Calculated properties

formula & space group & case & functional & result & measured \\
\hline
L10 MnPd & - & +1% biaxial strain in the (001) plane, other dimensions held & DFT (r2SCAN) & magnetic moment per atom 0.00 μ_B/atom & - \\
orthorhombic nickel monogermanide & Pnma & +0.8% biaxial strain in the (010) plane & DFT (r2SCAN) & a 5.325 Å; b 3.427 Å; lattice parameter c 5.857 Å; density 8.161 g cm⁻³; mean nearest-neighbour (NN) spacing 2.329 Å; d_min(Ge–first shell) 2.329 Å & NiGe (Pnma): a = 5.4, b = 3.45, c = 5.85 Å (powder, X-ray diffraction, on the paper's own axes) \\
Ga5N2P2Sb & R3m & - & PET-OMat-S (machine-learned potential) & formation energy per atom -0.08 eV atom⁻¹ & - \\
CoCu2La & R3m & - & PET-OMat-S (machine-learned potential) & elastic constant C44 11.82 GPa; Poisson's ratio (Voigt–Reuss–Hill average) 0.350 & - \\